First-principles data

With GFN1-xTB (tight binding), we obtain for ordered Ga0.5Al0.5P (P-4m2, No. 115) an elastic constant C44 of 49.79 GPa, a Poisson's ratio (Hill average) of 0.266, a Vickers hardness (empirical estimate) of 5.834 GPa, a longitudinal speed of sound in a polycrystal of 6.346 km/s, a transverse speed of sound in a polycrystal of 3.585 km/s and an elastic Debye temperature of 424.3 K.

With RPBE, we obtain for Zr4CN3 (Cmmm, No. 65) (+1.5% biaxial strain in the (001) plane) a density of states within about 0.2 eV of the Fermi level of 0.289 states/eV per atom.

Calculations on TiW2NbCo8 (R3m) with DFT-PBEsol yield a calculated band gap of 0.00 eV.

Calculations on LiInSe2 (Pna21) with HSE06@PBE yield a calculated smallest direct gap of 2.549 eV. Experimentally, it has a band gap of 2.86 eV.

Calculations on TaNb2Se6 (C2/m, No. 12) (+3% biaxial strain in the (001) plane, other dimensions held) with PBE+D3(BJ) yield a density of states within about 0.2 eV of the Fermi level of 0.521 states/eV per atom, an energy relative to the unstrained cell of 18.37 meV/atom and a mean in-plane stress, positive in tension of 4.505 GPa.

With DFT (LDA), we obtain for InAlAsBi (R3m, No. 160) (remark: doubtful) an elastic constant C44 of 23.25 GPa, a Poisson's ratio (Hill average) of 0.293, a longitudinal speed of sound in a polycrystal of 3.764 km/s, a transverse speed of sound in a polycrystal of 2.037 km/s and an elastic Debye temperature of 220.1 K.

Calculations on NdAlGe (I41md, No. 109) with MS2 yield a density of states within about 0.2 eV of the Fermi level of 0.865 states/eV per atom, a spin polarisation near the Fermi level of 64.72 % and a largest spin moment on one atom of 2.831 μB. When it is measured, the ordered moment is 3.03 μB (tetragonal LaPtSi type, for Nd, 1.5 K, single crystal neutron diffraction).

With DFT-PBEsol, we obtain for ordered In0.5Al0.5Sb (Cm, No. 8) (+0.75% biaxial strain in the (010) plane) a lattice constant a of 16.75 Å, a lattice constant b of 4.450 Å, a lattice constant c of 10.75 Å, a density of 4.979 g/cm³, a mean distance to the nearest neighbour of 2.715 Å and a shortest distance from Al to its first shell of neighbours of 2.658 Å.

With DFT-PBE, we obtain for Y2Al3N5 (Immm, No. 71) (remark: doubtful: it includes the strain energy of another functional's geometry) a formation energy of -1.07 eV/atom.

With MACE-MPA-0 (machine-learned potential), we obtain for Ta4NbMoC2N4 (P3m1, No. 156) a shear modulus (Hill average) of 115.0 GPa, a Young's modulus (Hill average) of 309.8 GPa, an elastic constant C11 of 564.7 GPa, an elastic constant C12 of 257.6 GPa, an elastic constant C13 of 199.0 GPa and an elastic constant C33 of 606.6 GPa.

Calculations on ordered W0.5Mo0.5SSe (P-6m2, No. 187) (+1.5% biaxial strain in the (0001) plane) with GFN1-xTB (tight binding) (remark: doubtful: it relaxed to a cell whose proportions differ from the given one's by over 8%) yield a volume of 18.7 Å³/atom.

With PBE+D3(BJ), we obtain for ordered WSe1.75Te0.25 (P3m1, No. 156) (-3% biaxial strain in the (0001) plane) a volume of 19.4 Å³/atom.

With DFT (r2SCAN), we obtain for SrMn3O7 (Pmmn, No. 59) a net magnetic moment of 0.00 μB/atom.

With DFT-PBE, we obtain for Mo3Mn5Ni3Al (P3m1, No. 156) a largest spin moment on one atom of 0.820 μB.

With DFT-PBEsol, we obtain for La2NiSnO6 (P4/mmm, No. 123) (remark: doubtful) a largest spin moment on one atom of 0.547 μB.

With DFT-PBEsol, we obtain for Heusler Ni2MgIn a density of states within about 0.2 eV of the Fermi level of 0.619 states/eV per atom and a mean Fermi velocity of 5.614 10⁵ m/s.

Calculations on KAg2BN2 (I4/mmm) with DFT (r2SCAN) (remark: doubtful) yield a density of states within about 0.2 eV of the Fermi level of 0.035 states/eV per atom.

Calculations on Heusler LaAg2In (+1.5% biaxial strain in the (110) plane) with DFT-PBE yield a calculated band gap of 0.00 eV.

Calculations on In (Pm-3m, No. 221) with MS2 yield a volume of 27.0 Å³/atom. As measured, In (I4/mmm) has a volume of 26.02 Å³/atom (diffraction).

Calculations on anatase TiO2 (+1.5% biaxial strain in the (001) plane) with GW (G0W0@PBEsol) yield a calculated smallest direct gap of 3.955 eV. Experimentally, unstrained TiO2 (anatase, I41/amd) has a smallest direct gap of 3.5 eV.

Calculations on a 2D sheet of MoSSe with DFT-PBE yield an electron affinity of 4.09 eV.

With GW (G0W0@PBE), we obtain for B1 CsCl a calculated smallest direct gap of 7.642 eV. In experiments on CsCl (Pm-3m), the band gap is 8.3 eV.

With DFT-PBE, we obtain for B3N2P (Imm2, No. 44) (-0.8% uniaxial strain along [100]) a mean electron effective mass of 0.32 m_e.

Calculations on zincblende ZnTe with DFT-PBE yield a lattice constant a of 6.183 Å, a density of 5.422 g/cm³ and a mean distance to the nearest neighbour of 2.677 Å. In experiments on it, a = 6.101 Å (zincblende, 298 K) and the density is 5.636 g/cm³ (cubic, single crystal, 298 K).